Compound & Space group & System & Theory & Remark & Ionization potential (IP) [eV] & lab value \\
\hline
aluminium tantalate(100) & I$\bar{4}$m2 & 3.8-Å-thick slab & LDA & - & 8.01 & - \\
NaCl & - & (110) film, about 8 Å thick, with Ag for the outermost Na & LAK & - & 6.93 & - \\
Ge$_{3}$SSb$_{6}$Se$_{2}$Te$_{9}$ & - & sheet & HSE06 & doubtful & 5.09 & - \\
ordered Bi$_{2}$S$_{1.5}$Te$_{1.5}$ & Cm & sheet, 1-layer & r2SCAN+rVV10 & doubtful & 5.58 & - \\
ordered In$_{0.6}$Al$_{0.4}$P$_{0.8}$Sb$_{0.2}$(010) & Cm & 4.1-Å-thick slab & PBE & - & 5.66 & - \\
tetragonal zirconium oxide(101) & - & 11.8-Å-thick slab & LDA & - & 6.92 & - \\
wurtzite AlP & P63mc & (11-20) surface, 15.5 Å film & PBE0@PBE & - & 6.51 & - \\
ordered Sn$_{0.5}$Ge$_{0.5}$S$_{0.25}$Se$_{0.75}$ & Pm & sheet, 1-layer & LDA & doubtful & 4.28 & - \\
AlN$_{3}$ScY(11$\bar{2}$0) & P3m1 & 6.4-Å-thick slab & PBEsol & - & 3.41 & - \\
sellaite (magnesium fluoride) & - & (100) face, 7.0-Å-thick slab & PBE & - & 9.47 & - \\
β-germanium(IV) nitride(0001) & P6$_{3}$/m & 4.7-Å-thick slab & HSE06@PBE & - & 6.93 & - \\
Ge$_{5}$Si(010) & Imm2 & H-passivated thin film, t = 18.0 Å & PBE & - & 4.38 & - \\
pyrite-type osmium disulfide(001) & Pa$\bar{3}$ & 5.6-Å-thick slab & PBEsol & - & 4.95 & - \\
AlGa$_{2}$In$_{3}$Se$_{6}$ & - & sheet & revPBE+D3(BJ) & doubtful & 5.99 & - \\
InI & - & (010) film, about 12 Å thick, with Tl for the outermost In & PBEsol & - & 4.18 & - \\
lithium gallium oxide(100) & Pna2$_{1}$ & 10.8-Å-thick slab & PW91 & - & 5.73 & - \\
rutile germanium oxide(001) & P4$_{2}$/mnm & 8.7-Å-thick slab & PBE & - & 7.05 & - \\
antimony(III) sulfide & C2/m & sheet, 2-layer slab & HSE06@PBE & - & 6.27 & - \\
indium(III) phosphide(110) & - & 12.5-Å-thick slab & PBEsol & - & 5.19 & ionisation energy = 5.69 eV ((110) face, photoelectric threshold) \\
Al$_{2}$InNP$_{2}$(11$\bar{2}$0) & P3m1 & 7.5-Å-thick slab & PBE & - & 5.30 & - \\
GaAlN2 & P3m1 & (11-20) surface, 7.9 Å film & LDA & - & 6.01 & - \\
ClNOs$_{2}$P$_{2}$(010) & Pc & 5.6-Å-thick slab & RPBE & - & 4.65 & - \\
ordered MgS$_{0.5}$Se$_{0.5}$(11$\bar{2}$0) & P3m1 & 4.1-Å-thick slab & PBE & - & 6.14 & - \\
bismoclite (bismuthyl chloride) & - & sheet, 2-layer slab & HSE06@PBE & - & 8.20 & - \\
KNaTe(001) & Pnma & 9.4-Å-thick slab & BLYP & - & 2.88 & - \\
wurtzite ZnS & P63mc & (11-20) surface, 3.8 Å film & PBEsol & - & 6.44 & ZnS (phase not stated): ionisation energy = 7.5 eV \\
In3Al3P3Sb2As & P31m & (10-10) surface, 18.9 Å film & RPBE+D3 & - & 4.35 & - \\
ordered GaTe$_{0.5}$S$_{0.5}$ & - & sheet & PBE & doubtful & 5.56 & - \\
β-Ga2O3 & C2/m & (100) surface, 12.1 Å film & revPBE+D3(BJ) & - & 7.01 & - \\
In2GaSb2As & Cm & (010) surface, 9.0 Å film & PBE & - & 4.70 & - \\
hafnium germanate(100) & Cmmm & 9.9-Å-thick slab & PBE & - & 7.62 & - \\
thorium germanate(001) & I4$_{1}$/a & 11.5-Å-thick slab & r2SCAN+D3(BJ)-ATM & - & 7.03 & - \\